DFT results

[GFN1-xTB (tight binding)] Pb2SeTe (R-3m), +0.5% biaxial strain in the (0001) plane (remark: without LO-TO splitting): highest zone-center phonon = 167 cm⁻¹
[PBE+D3] Zn₃GeO₄ (Cm), under an applied pressure of 4 GPa: volume = 12.5 Å³ per atom
[mBJ] AlGaO3 (R32): calculated smallest direct gap = 5.792 eV; vs measured: AlGaO3 (alloy, R-3c): band gap = 6.45 eV (film, XPS energy-loss onset)
[DFT (r2SCAN)] TlAgTe₂ (I4̄m2): volume = 30.0 Å³ per atom; vs measured: volume = 29.23 Å³/atom (diffraction)
[PET-OMat-S (machine-learned potential)] HgZn5S6 (P3m1): volume = 21.2 Å³ per atom
[DFT (LDA)] TlYBr₄ (Cmmm), +1.5% strain applied along the [001] axis: energy relative to the unstrained cell = 0.608 meV/atom, uniaxial stress, positive in tension = 0.402 GPa
[DFT-PBEsol] Si₈Ge₇C (F4̄3m), (001)-plane biaxial strain: +2%: density = 3.820 g/cm³, mean distance to the nearest neighbour = 2.278 Å, shortest distance from Ge to its first shell of neighbours = 2.363 Å, longest distance from Ge to its first shell of neighbours = 2.467 Å, strain normal to the (001) plane = -1.720 %
[WC] TaBiSr₂O₆ (Amm2), (010)-plane biaxial strain: -1%: energy relative to the unstrained cell = 0.928 meV/atom, mean in-plane stress, positive in tension = -0.876 GPa